{"compound": "SnAs2Te3I2", "space_group": "R-3m", "method": "r2SCAN+rVV10 with independent particles and HSE06's gap, where absorption reaches 1 per μm", "remark": "by direct transitions alone, 0.09 eV above the indirect gap", "photon energy at which the absorption coefficient reaches 1 μm⁻¹ [eV]": 0.95}
{"compound": "BaAlSi", "space_group": "P6₃/mmc", "method": "anisotropic Eliashberg theory in PBEsol", "anisotropic Eliashberg T_c [K]": 2.3}
{"compound": "CaB₂O₃F₂", "space_group": "C2", "method": "r2SCAN meta-GGA", "ρ_calc [g/cm³]": 3.23, "decomposition energy (negative if stable) [meV/atom]": 92, "cohesive energy (E_coh) [eV per atom]": 6.19}
{"compound": "NaHfF₅", "space_group": "Cmcm", "method": "r2SCAN meta-GGA", "static dielectric constant": 6.0}
{"compound": "LiZn4GaO6", "space_group": "C222", "system": "temperature: 300, bands: hse06, carriers: electrons, doping: 19", "method": "phonons at Γ and the response to a field (r2SCAN)", "static dielectric constant used in AMSET": 8.1, "effective polar optical phonon energy [meV]": 69}
{"compound": "BaGaH₅", "space_group": "Pmn2₁", "method": "HSE06 hybrid DFT", "calculated electronic band gap [eV]": 4.17}
{"compound": "Y₂Pd₆B", "space_group": "P4/mmm", "system": "compare: structure", "method": "DFT-LDA", "DFT-LDA atomic volume [Å3/atom]": 15.45, "E_form calculated within the LDA [eV per atom]": -0.822}
{"compound": "tantalum oxide triiodide", "space_group": "C2/m", "method": "HSE06 hybrid DFT", "calculated minimum direct band gap [eV]": 1.81}
{"compound": "3R-niobium(IV) selenide", "method": "optB86b-vdW", "ρ_calc [g/cm³]": 6.36, "Fermi-level density of states [per eV per atom]": 0.95, "lab value": "NbSe2 (P63/mmc): density = 6.3 g/cm³"}
{"compound": "Ca2CrN3", "space_group": "P-1", "method": "r2SCAN meta-GGA", "r2SCAN-calculated ε_inf": 6.63}
{"compound": "RbBi₅Te₈", "space_group": "C2/m", "method": "r2SCAN+rVV10", "calculated electronic band gap [eV]": 0.98}
{"compound": "CdSiN2", "space_group": "Pmc21", "method": "HSE06 hybrid DFT", "calculated minimum direct band gap [eV]": 2.48, "ρ_calc [g/cm³]": 5.93}
{"compound": "BaAu₂O₄", "space_group": "Cmmm", "method": "HSE06 hybrid DFT", "calculated electronic band gap [eV]": 2.98}
{"compound": "HfNb₃Ga₂C₂", "space_group": "P3m1", "method": "r2SCAN meta-GGA", "magnetization M [μB per atom]": 0.00}
{"compound": "Cr₂TiSe₄", "space_group": "C2/m", "method": "r2SCAN meta-GGA", "magnetization M [μB per atom]": 1.14}
{"compound": "PbBrF", "space_group": "P4/nmm", "method": "HSE06 hybrid DFT", "V/N [Å3/atom]": 23.2, "lab value": "volume = 22.10 Å³/atom (diffraction)"}
{"compound": "Cs₂K₂ZnP₂", "space_group": "R3̄m", "method": "r2SCAN+rVV10", "V/N [Å3/atom]": 37.6}
{"compound": "LiTi₂TcIn₂", "space_group": "P4/mmm", "method": "anisotropic Eliashberg theory in PBEsol", "anisotropic Eliashberg T_c [K]": 2.9}
{"compound": "Pt₄SnB₂", "space_group": "I4/mcm", "method": "r2SCAN meta-GGA", "V/N [Å3/atom]": 15.1}
{"compound": "MgAlB", "space_group": "F4̄3m", "method": "r2SCAN meta-GGA", "width of the hyperbolic energy window [eV]": 0.00, "CIELAB chroma C*_ab": 7, "CIE L*": 68, "CIELAB a*": 1, "yellowness (b*)": -7, "solar-weighted absorptance of a planar surface [%]": 64}
{"compound": "ThBi₂Te", "space_group": "Cmcm", "method": "vdW-DF-cx", "ρ_calc [g/cm³]": 10.13, "decomposition energy (negative if stable) [meV/atom]": 24, "Fermi-level density of states [per eV per atom]": 0.21}
{"compound": "dirubidium tungstate", "space_group": "Fddd", "method": "r2SCAN meta-GGA", "ρ_calc [g/cm³]": 4.53, "decomposition energy (negative if stable) [meV/atom]": 12, "cohesive energy (E_coh) [eV per atom]": 5.33}
{"compound": "Sc₃Cd₃CN", "space_group": "P3m1", "method": "DFT (PBEsol)", "ρ_calc [g/cm³]": 6.12, "Fermi-level density of states [per eV per atom]": 0.51}
{"compound": "PtGeSe", "space_group": "Pca2₁", "method": "r2SCAN+rVV10", "largest principal effective mass of holes [m_e]": 0.59, "splitting between the top two valence bands at the VBM [eV]": 0.63, "smallest vertical gap to the next band up among states near the conduction band edge [eV]": 0.29, "minimum splitting between the top two valence bands near the VBM [eV]": 0.23, "energy of the lowest opposite-spin conduction state above the conduction band minimum [eV]": 0.00, "splitting between the spin-up and spin-down valence band maxima [eV]": 0.00}